First-principles data

When Li2AgAl in F-43m (with the lattice vectors of Li2AgIn) is calculated with rev-vdW-DF2, the electronic density of states near the Fermi level (within about 0.2 eV) is 0.353 states/eV per atom, the average electron speed at the Fermi level is 9.579 10⁵ m/s, the G_Hill is 19.80 GPa, the Hill Young's modulus EH is 47.69 GPa, the C11 is 38.29 GPa and the C12 is 21.19 GPa.
In the lab, Ti2N (I41/amd) shows a volume of 12.58 Å³/atom (diffraction). We ran r2SCAN on delta′-dititanium nitride and found that its mean atomic volume is 12.6 Å³ per atom.
We ran MACE-MPA-0 (machine-learned potential) on WCoCu in P3112 and found that its B0 is 229 GPa.
We ran CHGNet 0.3.0 (machine-learned potential) on LuPb2AsO6 in P4/mmm and found that its mean atomic volume is 13.7 Å³ per atom.
When TiCrC2 in R-3m is calculated with LDA (remark: doubtful: it includes the strain energy of another functional's geometry), the ΔEf is -0.45 eV/atom.
When Ru2NiSi6 in Immm is calculated with SevenNet-l3i5 (machine-learned potential), the softest optical mode frequency at q = 0 (negative if unstable) is 95.22 cm⁻¹.
In the lab, unstrained Sn (β-Sn, I41/amd) shows a highest zone-centre phonon of 132.5 cm⁻¹ (Γ5 mode, neutron scattering). We ran PET-MAD-S 1.6 (machine-learned potential) on β-Sn in I41/amd (-2% biaxial strain in the (001) plane) (remark: without LO-TO splitting) and found that its highest Γ-point phonon frequency is 129 cm⁻¹.
We ran PBEsol on TiNiSi2 in P4/mmm and found that its mean atomic volume is 12.4 Å³ per atom.
When layered LiRhO2 is calculated with MACE-MPA-0 (machine-learned potential), the B0 is 119 GPa.
We ran PET-OMAD-S (machine-learned potential) on Sn7Si5 in P3m1 (under biaxial strain of -2% in the (0001) plane) and found that its energy relative to the unstrained structure is 7.069 meV per atom and its average in-plane normal stress (+ tensile, − compressive) is -2.056 GPa.
When GeSi3C4 in Pmm2 (at a pressure of 2 GPa) is calculated with rev-vdW-DF2, the computed band gap Eg is 0.00 eV.
We ran PBE on AlB2-type scandium diboride and found that its electronic density of states near the Fermi level (within about 0.2 eV) is 0.311 states/eV per atom, its average electron speed at the Fermi level is 5.972 10⁵ m/s, its orientationally averaged unscreened plasma frequency is 5.547 eV, its ωp (basal plane) is 5.670 eV, its Drude plasma energy ħω_p along the c axis is 5.291 eV and its directionally averaged resistivity–mean free path product is 9.992 10⁻¹⁶ Ω m².
We ran HSEsol on ScGe2SbTe5 in P3m1 (+1.6% axial strain in the [1-100] direction) and found that its computed band gap Eg is 0.60 eV.
In experiments on BeO (P63mc), the band gap is 10.6 eV. When BeO (beryllia) in F-43m is calculated with PBE, the computed band gap Eg is 7.50 eV.
When YInN2 in C2/m is calculated with PBEsol, the mean atomic volume is 13.5 Å³ per atom.
We ran PBE on tetrataenite (NiFe) and found that its B0 is 186 GPa.
When Cs2KLiCl4 in P4mm is calculated with PBEsol, the ΔEf is -1.94 eV/atom.
We ran r2SCAN on Pt2Pd2GeSi3 in Pm (+1.5% uniaxial strain along [001]) and found that its maximum distance from Pt to its first-shell neighbors is 3.030 Å and its mean transverse normal strain is -0.511 %.
We ran PET-OMAD-S (machine-learned potential) on VWN2 in R-3m (at a pressure of 20 GPa) (remark: doubtful: it relaxed to a cell whose proportions differ from the given one's by over 8%) and found that its mean atomic volume is 8.8 Å³ per atom.
We ran GW (G₀W₀@PBE) on ZrPtS4 in P2/m (+1% uniaxial strain along [001]) and found that its computed minimum direct band gap is 1.323 eV.
When InGaN2 in P3m1 is calculated with PET-OMat-S (machine-learned potential), the mean atomic volume is 13.9 Å³ per atom.
When γ-CuBr in F-43m (+1.6% uniaxial strain along [110], other dimensions held) is calculated with PET-MAD-S 1.6 (machine-learned potential), the softest optical mode frequency at q = 0 (negative if unstable) is 127.8 cm⁻¹.
When TaPBr in P-3m1 is calculated with PBE+D3(BJ), the ΔEf is -0.53 eV/atom.
When face-centered cubic thallium metal is calculated with PBE, the electronic density of states near the Fermi level (within about 0.2 eV) is 0.666 states/eV per atom and the average electron speed at the Fermi level is 10.06 10⁵ m/s.